[DFT (r2SCAN)] rock-salt LaP [Fm-3m], at 2 GPa (remark: doubtful: the gap is so narrow that the bands may be crossed or inverted): calculated smallest direct gap = 0.270 eV
[PBE0@PBE] lithium niobite (LiNbO2): calculated smallest direct gap = 3.097 eV
[HSEsol] cubic lead fluoride (PbF2) [#225]: calculated smallest direct gap = 5.786 eV [measured: band gap = 5.84 eV (298 K, reflectance)]
[HSE06@PBE] chalcopyrite cadmium germanium phosphide: calculated smallest direct gap = 1.618 eV [measured: band gap = 1.8 eV]
[DFT (PBE)] trigonal Sc2InN3 [#164]: calculated smallest direct gap = 2.103 eV
[PBE+SOC] B1 strontium selenide, at a pressure of 2 GPa: calculated smallest direct gap = 2.517 eV [measured: SrSe (NaCl structure, Fm-3m) at ambient pressure: smallest direct gap = 4.47 eV (2 K, at X)]
[SCAN] MgGeN2 [P3m1]: calculated smallest direct gap = 0.469 eV [measured: MgGeN2 (Pna21): band gap = 4.28 eV (film, optical transmittance)]
[HSE06@PBE] KYS2 [R-3m], -1.5% biaxial strain in the (0001) plane: calculated smallest direct gap = 3.987 eV
[HSE03] aluminum arsenide (AlAs), (111) in-plane biaxial strain of +0.8%: calculated smallest direct gap = 2.485 eV [measured: unstrained AlAs (zincblende, F-43m): smallest direct gap = 3.02 eV (300 K)]
[DFT (PBEsol)] Mg2Si [Fm-3m] (remark: doubtful: the gap is so narrow that the bands may be crossed or inverted): calculated smallest direct gap = 1.881 eV [measured: smallest direct gap = 2.17 eV (roughly, at 77 K, by reflectivity)]
[PBE+D3] aluminum antimonide (AlSb), ε_[110] = +3%, uniaxial: calculated smallest direct gap = 1.377 eV [measured: unstrained AlSb (F-43m): smallest direct gap = 2.22 eV]
[TASK] orthorhombic LiC [#71], at a pressure of 8 GPa: calculated smallest direct gap = 4.136 eV